| crystal | space group | case | measured | functional | remark | result |
|---|---|---|---|---|---|---|
| NaAgCl2 | P4/mmm | (110) surface, 5.5 Å film | - | DFT-PBEsol | - | electron affinity (EA) 3.66 eV |
| Bi4PO4Cl | C2/m | - | - | DFT-PBE | - | mh* (harmonic average over directions) 0.563 m_0 |
| orthorhombic Ta₂NbV₂C₅ | Immm | (001) face, 7.7 Å film | - | DFT-PBEsol | - | mean nearest-neighbour distance 2.119 angstrom; separation of the film's two opposite outermost atomic planes 6.123 angstrom; shortest interatomic distance d_min 2.046 angstrom |
| orthorhombic WTa₂CN₂ | Amm2 | (010) face, 13.2 Å film | - | DFT-PBEsol | - | mean nearest-neighbour distance 2.160 angstrom; separation of the film's two opposite outermost atomic planes 11.53 angstrom; shortest interatomic distance d_min 2.076 angstrom |
| SnSi2O6 | C2 | - | - | DFT-PBEsol | - | V/N 14.2 A^3/atom |
| LaYAl6 | P-6m2 | - | - | DFT-PBE | - | density of states N(E) averaged over approximately EF ± 0.4 eV 0.326 states/eV per atom |
| AlSb | - | (110) face, 8.8 Å film | ionisation energy 5.22 eV ((110) face) | HSE06@PBE | - | ionization potential 5.19 eV |
| ScYN2 | - | (11-20) film, about 8 Å thick | - | DFT-r2SCAN | - | electron affinity (EA) 1.60 eV |
| trigonal ZrCaO₃ | P3m1 | neutral missing Zr atom, under +2% of biaxial strain in the (0001) plane (on the ordered crystal's own axes), 30-atom cell, from the pure elements | - | MACE-MPA-0 (machine-learned potential) | - | formation enthalpy 10.96 eV |
| orthorhombic W₂Si₃Ge | Amm2 | - | - | SevenNet-0 (machine-learned potential) | - | bulk elastic modulus 192 GPa |
| orthorhombic VCrP₂ | Imm2 | (010) face, 7.9 Å film | - | DFT (LDA) | doubtful | work function φ 4.96 eV |
| hexagonal ZrNbN₂ | P6̄m2 | (112̄0) face, 7.6 Å film | - | DFT-r2SCAN | - | calculated band-gap energy 0.00 eV |